Computed values

| Crystal | Symmetry | Case | Functional | Remark | Result | experiment |
|---|---|---|---|---|---|---|
| Sn₂Li₅ | R3̄m, no. 166 | - | PBE | - | volume 18.1 Å^3/atom | volume 18.37 Å³/atom (diffraction) |
| In₃P₂As | P3m1, no. 156 | - | revTPSS | doubtful: it includes the strain energy of another functional's geometry | ΔE_f -0.15 eV/atom | - |
| BiSbTe₃ | R3m, no. 160 | ultrathin sheet, 2L | SCAN | - | directional harmonic mean hole mass ⟨1/m_h*⟩⁻¹ 0.186 m0 | - |
| NiAg3 | P4/mmm | - | PBEsol | - | volume 15.0 Å^3/atom | - |
| 1T-LiTiS2 | P-3m1 | (10-10) surface, 14.7 Å film | PBE | doubtful: it includes the strain energy of another functional's geometry | surface energy 0.56 J/m2 | - |
| AlGaNP | Pmm2, no. 25 | point defect Vac_Ga×, 32-atom supercell, referenced to the pure elements | PBEsol | - | defect formation enthalpy ΔH_f 2.41 eV | - |
| rubidium trisulfide (Rb₂S₃) | Cmc2₁, no. 36 | (100)-oriented surface, 11.0 Å thick film | PBE+D3(BJ) | doubtful: it includes the strain energy of another functional's geometry | surface energy 0.35 J/m2 | - |
| Hf₂S₃Se | P3m1, no. 156 | point defect S_Se×, 24-atom supercell, referenced to the pure elements | LDA | doubtful: it includes the strain energy of another functional's geometry | defect formation enthalpy ΔH_f -0.49 eV | - |
| (111) Co₃Fe surface | Pm3̄m, no. 221 | 8.0 Å thick film | PET-OMat-S (machine-learned potential) | - | surface energy 2.15 J/m2 | - |
| (010) Al₂AgNi surface | C2/m, no. 12 | 5.7 Å thick film | vdW-DF | - | computed band-gap energy 0.00 eV | - |
| AlB2-type scandium diboride | - | - | PBEsol | - | DOS within ~0.2 eV of E_F 0.307 states/eV per atom; Fermi-surface average of v_F 6.080 10⁵ m/s | - |
| Pb₄S₂SeTe | R3m, no. 160 | point defect Se_Te×, 32-atom supercell, referenced to the pure elements | optB88-vdW | doubtful: it includes the strain energy of another functional's geometry | defect formation enthalpy ΔH_f -0.47 eV | - |
| (111) fcc cobalt surface | - | 4.0 Å thick film | PW91 | - | magnetization M 1.67 μ_B/atom | - |
| Zn3SeTe2 | P3m1 | - | PBEsol | - | compression modulus 54 GPa | - |
| indium oxide (In₂O₃) | - | (0001) surface slab, ≈10 Å thick, In → Y substitution at the outermost In sites | PBEsol | - | ionization potential (IP) 3.78 eV | - |
| La₄O₂Se₃S | Pmc2₁, no. 26 | - | PBEsol | - | D_calc 5.873 g/cc; mean nearest-neighbor separation 2.587 Å; lattice parameter along the a axis 4.105 Å; unit-cell edge length b 7.194 Å; c-axis lattice parameter 16.40 Å; average bond length from S to its 3 closest atoms 2.902 Å | - |
| SnGeSi₂O₈ | Pmmm, no. 47 | point defect Vac_O× (next to 1 O, 2 Si and 1 Sn), supercell size: 36 atoms | PBEsol | - | average outward displacement of the defect's nearest neighbors -0.208 Å; greatest distance moved by any host atom 0.831 Å | - |
| Al₄TeSeS₂ | P3m1, no. 156 | point defect Vac_Al× (site 2 of 4), supercell size: 32 atoms | PBE+D3(BJ) | - | average outward displacement of the defect's nearest neighbors 0.042 Å; greatest distance moved by any host atom 0.496 Å | - |
| Ge₂BiSbTeSe₄ | Cm, no. 8 | - | PBEsol | doubtful: it includes the strain energy of another functional's geometry | ΔE_f -0.18 eV/atom | - |
| (110) B2 iron monoaluminide surface | - | 10.3 Å thick film | PBEsol | - | vacuum work function 4.65 eV | - |
| iron (Fe) | Fm3̄m, no. 225 | (111)-oriented surface, 5.9 Å thick film | PBEsol | - | magnetization M 1.00 μ_B/atom | - |
| (112̄0) Cd₂SeTe surface | R3m, no. 160 | 6.7 Å thick film | PBEsol | - | surface energy 0.30 J/m2 | - |
| nickel (Ni) | I4/mmm, no. 139 | point defect Zn_Ni, 12.5% Zn-doped, under +1.5% (001) epitaxial strain | LDA (VWN) | - | DOS within ~0.4 eV of E_F 1.398 states/eV per atom; spin polarisation in the vicinity of the Fermi level -43.82 %; total spin magnetic moment of the cell 3.091 μB; maximum spin magnetic moment on a single atom 0.492 μB | - |
| CrVP2 | Imm2 | (010) surface, 4.7 Å film | LDA | doubtful | surface energy 3.18 J/m2 | - |